Simulation summary

* KNb(BO3)2 (space group #148): r2SCAN+rVV10 shear modulus 39 GPa, elastic modulus 97 GPa
* Cs3LaF6 (space group #148): DFT-r2SCAN formation energy from the elements -3.51 eV per atom
* Cs3NiO4 (space group I-42m): r2SCAN+U formation energy from the elements -1.05 eV per atom
* VO2 (space group Pnma): DFT-PBE cell volume per atom 9.1 Å³/atom [experiment: VO2 (P21/c): volume = 9.84 Å³/atom (diffraction)]
* FeMoO4Cl (space group P4/nmm): r2SCAN+rVV10 formation energy from the elements -1.82 eV per atom
* Th2N2Te (space group #139): DFT-PBE magnetic moment 0.00 μB/atom
* delta-K3AlF6: DD-r2SCANH calculated band gap Eg 12.87 eV
* Co2MoCl7 (space group #63): DFT-PBE ρ_calc 2.81 g cm⁻³, energy above the lowest-energy combination of other phases 21 meV per atom, E_coh 3.37 eV per atom
* RbPbF3 (space group #198): DFT-HSE06 calculated band gap Eg 5.46 eV
* NaNi2TeO6 (space group C2): r2SCAN+U formation energy from the elements -1.32 eV per atom
* Rb2NaVF6 (space group Fm-3m): r2SCAN+U calculated band gap Eg 1.80 eV
* TmRu3B2 (space group #191), compare: mixture: DFT-PBEsol (remark: 4f levels left out) GGA-PBEsol bandgap Eg 0.00 eV
* CsCuF4 (space group #140): DD-r2SCANH with spin-orbit coupling calculated band gap Eg 7.52 eV
* NiFeO(AsO4) (space group #62): r2SCAN+U largest atom-resolved magnetic moment 3.89 μ_B, saturation magnetic polarisation Js 0.00 T, energy change from FM to the most stable non-FM ordering -61 meV per magnetic atom
* C14 TiMn2: DFT-PBEsol magnetic moment 0.00 μB/atom
* ZnTe (space group #223): r2SCAN+rVV10 magnetic moment 0.00 μB/atom